hybrid DFT (HSE06) predicts that As3 Au4 P1 Sr4 (Imm2, no. 44) ((001) in-plane biaxial strain of -1%) has a calculated Eg (direct) of 0.798 eV, an energy difference ΔE with respect to the unstrained lattice of 1.137 meV atom⁻¹ and an average in-plane stress (σxx + σyy)/2 (tensile > 0) of -0.710 GPa.

hybrid DFT (HSE06) predicts that K4CaSnSe2Te2 (Pm) (on the lattice of K4SnPbSe2Te2) has a calculated Eg (direct) of 1.947 eV.

PBE0 predicts that delafossite CuAlO₂ (R-3m, no. 166) ((10-10) in-plane biaxial strain of +1.5%, no out-of-plane cell relaxation) has a calculated Eg (direct) of 4.848 eV.

evGW0@r2SCAN predicts that Mg6GeO8 (Fm-3m) (at 12 GPa) has a calculated Eg (direct) of 8.044 eV.

DD-RSH-CAM+SOC predicts that Rb1 S2 Y1 (P6₃/mmc, no. 194) has a calculated Eg (direct) of 4.807 eV.

hybrid DFT (HSE06) predicts that Mg3 O4 Zn1 (P-43m, no. 215) (pressurized to 4 GPa) has a calculated Eg (direct) of 4.483 eV.

hybrid DFT (HSE06) gives Be1 C2 (P4₂/mnm, no. 136) a calculated Eg (direct) of 2.963 eV.

DFT-LDA gives Ga5C3N (P63mc) a calculated Eg (direct) of 0.296 eV.

Measurements on SiC (3C, F-43m) at ambient pressure find a smallest direct gap of 6.0 eV (298 K). DFT-LDA predicts that 6H-SiC (P63mc) (at 7.5 GPa) has a calculated Eg (direct) of 3.080 eV.

hybrid DFT (HSE06) predicts that Ba2 O6 Ti1 Zr1 (Fm-3m, no. 225) (under uniaxial strain of +1.5% in the [111] direction) has a calculated Eg (direct) of 3.803 eV.

HSE12s predicts that Al1 B2 Ga1 P4 (Pm, no. 6) has a calculated Eg (direct) of 1.343 eV.

TM predicts that Ge3 S2 Te1 (P-3m1, no. 164) (remark: doubtful: the gap is so narrow that the bands may be crossed or inverted) has a calculated Eg (direct) of 0.110 eV.

hybrid DFT (HSE06) predicts that Ge1 Li1 Na1 Se4 Zn1 (Pc, no. 7) has a calculated Eg (direct) of 2.780 eV.

When unstrained CoAs2 (P21/c) is measured, the band gap is 0.35 eV (thermal gap, approximate). LC-ωPBE predicts that CoAs2 (P21/c) (+1% uniaxial strain along [010]) has a calculated Eg (direct) of 3.865 eV.

hybrid DFT (HSE06) predicts that Ge1 Si2 (P3m1, no. 156) has a calculated Eg (direct) of 1.641 eV.

hybrid DFT (HSE06) gives Cu1 Ga1 Te4 Zn2 (I-42m, no. 121) a calculated Eg (direct) of 1.690 eV.

r2SCAN0 predicts that Cs2 P2 Si1 (Ibam, no. 72) has a calculated Eg (direct) of 3.226 eV.

MN15-L gives Hg3 S5 Se3 Zn5 (P3m1, no. 156) a calculated Eg (direct) of 0.326 eV.

hybrid DFT (HSE06) gives Cd1 Li1 Rb1 S2 (I-4m2, no. 119) a calculated Eg (direct) of 3.041 eV.

hybrid DFT (HSE06) gives Cs1 K1 Mg2 P2 (P4mm, no. 99) a calculated Eg (direct) of 2.219 eV.

hybrid DFT (HSE06) gives Al3 In1 N4 (P3m1, no. 156) (under uniaxial strain of +2% in the [0001] direction) a calculated Eg (direct) of 2.366 eV.

hybrid DFT (HSE06) gives Ge1 Si4 Sn1 (I-4m2, no. 119) ((001) in-plane biaxial strain of -2.25%, no out-of-plane cell relaxation) a calculated Eg (direct) of 0.854 eV.

Experimentally, MgSc2Se4 (Fd-3m) has an optical gap of 2.3 eV (a weak edge, below a stronger one near 2.8 eV, at 295 K, from a Tauc plot of absorption, on a powder). r2SCAN0 predicts that spinel MgSc₂Se₄ (Fd-3m, no. 227) has a calculated Eg (direct) of 3.029 eV.

GW (G₀W₀@r2SCAN) gives Ca1 Cd2 Cs2 Te4 (C2/m, no. 12) a calculated Eg (direct) of 2.816 eV.

DD-PBE0 gives B1 Nb1 O4 (F-43m, no. 216) a calculated Eg (direct) of 8.289 eV.

hybrid DFT (HSE06) gives Al3 As5 Ga2 (Cm, no. 8) a calculated Eg (direct) of 2.174 eV.

ωB97X predicts that Au1 I1 Li2 (Fm-3m, no. 225) has a calculated Eg (direct) of 3.854 eV.

r2SCAN0 predicts that Al3 In1 P2 Sb2 (R3m, no. 160) ((0001) in-plane biaxial strain of +1.5%, no out-of-plane cell relaxation) has a calculated Eg (direct) of 1.968 eV.

DD-r2SCANH gives Ca1 Sb2 Sr2 (Cmc2₁, no. 36) a calculated Eg (direct) of 2.211 eV.

DFT (r2SCAN) gives ScAlN2 (Pmmn) (+3% uniaxial strain along [100]) a calculated Eg (direct) of 1.331 eV.

hybrid DFT (HSE06) gives wurtsalt ZnZrN₂ ((0001) in-plane biaxial strain of +1.5%) a calculated Eg (direct) of 3.787 eV.

GW (G₀W₀@r2SCAN) gives S3 Se3 Ti1 Zr2 (P3m1, no. 156) a calculated Eg (direct) of 1.255 eV.